rhombohedral BaFNSr (11-20) surface (R3m, no. 160), t_film = 5.8 Å
functional: DFT (PBEsol)
computed smallest valence-to-conduction band gap at the same k-point: 0.460 eV

tetragonal BaO3Zr (I4/mcm, no. 140)
functional: r2SCAN+D3(BJ)-ATM
computed smallest valence-to-conduction band gap at the same k-point: 3.763 eV
experimental value: BaO3Zr (cubic perovskite, Pm-3m): smallest direct gap = 4.86 eV (UV-visible transmittance)

CuPt-ordered As2GaIn (11-20) surface (R3m, no. 160), t_film = 8.3 Å
functional: PW91
computed smallest valence-to-conduction band gap at the same k-point: 1.029 eV
experimental value: Ga0.5In0.5As (alloy, F-43m): band gap = 0.72 eV (polycrystal, 300 K, direct, n = 5e16 to 2.5e18 cm-3, photoconductivity)

orthorhombic O4SiSn (Cmmm, no. 65)
functional: HSE06@PBE
computed smallest valence-to-conduction band gap at the same k-point: 3.681 eV

TeZn, thin (10-10)-oriented layer, ~7 Å thick, outermost Te replaced by S
functional: HSE06@PBE
computed smallest valence-to-conduction band gap at the same k-point: 2.750 eV

cubic FRb (001) surface (Fm-3m, no. 225), t_film = 10.9 Å
functional: HSE06@PBE
computed smallest valence-to-conduction band gap at the same k-point: 6.923 eV
experimental value: bulk FRb (Fm-3m): band gap = 10.0 eV (approximate value)

hexagonal GaInSe2 (P6_3mc, no. 186), two-dimensional (2D) nanosheet, N = 3 layers
functional: optB88-vdW
computed smallest valence-to-conduction band gap at the same k-point: 0.852 eV

orthorhombic AsCd (001) surface (Pbca, no. 61), t_film = 4.1 Å
functional: DFT (PBE)
computed smallest valence-to-conduction band gap at the same k-point: 1.243 eV